Crystal; Space group; Case; Functional; Cell volume per atom [Å³/atom]; expt.
Sc₃NiAl₃Ge₂; No. 189; -; r2SCAN; 16.8; -
Sc₆FeHg₂; No. 189; -; PBEsol; 20.7; -
AcBiPo; No. 139; -; r2SCAN; 37.1; -
LiAgS; F-43m; -; r2SCAN+rVV10; 17.6; -
Cs2TcF7; P4/nmm; -; r2SCAN; 22.2; -
ZnSiAsP; I212121; -; r2SCANh; 20.1; -
HfAs₂O₆F₂; No. 147; spin-unpolarized; r2SCAN+rVV10; 15.1; -
Ca₃Ni₄Ga₄; No. 217; -; PBE; 18.5; -
KZrTe₂; No. 160; -; r2SCAN+rVV10; 30.8; -
CaCuGe₂O₆; No. 15; -; r2SCAN+rVV10; 11.8; CaCuGe2O6 (P21/c): volume 11.73 Å³/atom (200 K, diffraction)
Ba₂NiF₆; No. 164; -; PBE; 14.9; -
ordered Rb₀.₄Na₀.₆N₃; No. 2; -; PBEsol; 17.2; -
Y₂BiO₃Br₃; No. 11; -; r2SCAN+rVV10; 20.4; -
Sr₂Y₂As₃Cl; No. 166; -; r2SCAN+rVV10; 27.1; -
U₂O₂Te; No. 164; -; r2SCAN; 20.5; -
scandium niobate; No. 2; -; r2SCAN; 11.0; -
Y₃AuO₆; No. 2; spin-unpolarized; r2SCAN; 13.6; -
Si₂B₂O₇; No. 5; -; r2SCAN; 11.1; -
wurtzite HgTe; P63mc; -; r2SCAN; 35.5; HgTe (F-43m): volume 34.01 Å³/atom (diffraction)
CsCuZnSe₂; No. 119; -; HSE06; 25.6; -
germanium; No. 229; -; r2SCAN; 18.7; Ge (Fd-3m): volume 22.63 Å³/atom (298 K, diffraction)
BaCuB₂O₅; No. 5; -; PBE; 13.7; volume 13.04 Å³/atom (diffraction)
CdNpO₄; No. 65; -; r2SCAN; 14.0; -
Ca₂GeSiN₄; No. 82; -; r2SCANh; 12.5; -